First-principles data

Within r²SCAN+D3(BJ)-ATM, a neutral O vacancy defect (Vac$_{O}$) (site 5 of 6) in monoclinic ordered Al$_{1.5}$Ga$_{0.5}$O$_{3}$ (space group Cm) (40-site supercell) is found to have a calculated max. energy gap near E$_{F}$ of 3.138 eV and a calculated HOMO-LUMO energy gap ΔE$_{HL}$ of 3.138 eV. As measured, Al1.5Ga0.5O3 (alloy, R-3c) has a band gap of 7.88 eV (film, XPS energy-loss onset). Within HSE06@PBE, the (0 0 1) surface plane of monoclinic yttrium niobate (space group P2/c) (t$_{film}$ = 10.5 Å) is found to have a VBM depth below vacuum of 8.40 eV. orthorhombic ordered Sn$_{0.5}$Si$_{0.25}$Ge$_{0.25}$O$_{2}$ (space group Immm) was studied in PBEsol, where its average distance from Ge to its 6 nearest neighbors equals 1.924 Å. orthorhombic PdNi (space group Pmmn) was studied in SevenNet-0 (machine-learned potential) (remark: without LO-TO splitting), where its highest-frequency Γ mode without LO–TO splitting equals 215 cm⁻¹. The (010) surface of Sr3As4 (space group Fdd2) (13.3 Å film) was studied in rev-vdW-DF2, where its conduction band minimum below the vacuum level equals 2.86 eV. The (110) surface of Nb3NiZn (space group I4mm) (4.7 Å film) was studied in PBE, where its electron work function equals 4.44 eV. The (11-20) surface plane of rhombohedral ordered Hg$_{0.5}$Zn$_{0.5}$Te (space group R3m) (t$_{film}$ = 8.8 Å) was studied in PBE, where its calculated E$_{g}$ equals 1.24 eV. Within PBE, the (0 1 0) surface plane of monoclinic ordered Ga$_{0.5}$Al$_{0.5}$N (space group Cm) (t$_{film}$ = 4.8 Å) is found to have a conduction band minimum below the vacuum level of 3.90 eV. Within r2SCAN, the (110) surface of rock-salt SrO (space group Fm-3m) (3.6 Å film) is found to have a conduction band minimum below the vacuum level of 0.99 eV. Experiment gives SrO (Fm-3m) an electron affinity of 1 eV. Within PBEsol, pyrargyrite Ag3SbS3 (space group R3c) is found to have an a of 10.64 Å and a cell parameter along the c axis of 9.115 Å. Measurements on it find a = 11.052, c = 8.718 Å (pyrargyrite). Within HSE06, Fe incorporated on the W sublattice (Fe$_{W}$) (next to 4 S and 2 Se) in monoclinic ordered WS$_{1.5}$Se$_{0.5}$ (space group C2/m) (substitution level 1/8) is found to have a net spin magnetic moment per cell of 2 μB and a highest spin moment of any atom of 2.982 μB. The (10-10) surface plane of MgZn2-type HfAl$_{2}$ (t$_{film}$ = 13.5 Å) was studied in PBE (remark: doubtful: it includes the strain energy of another functional's geometry), where its surface energy σ equals 1.77 J/m2.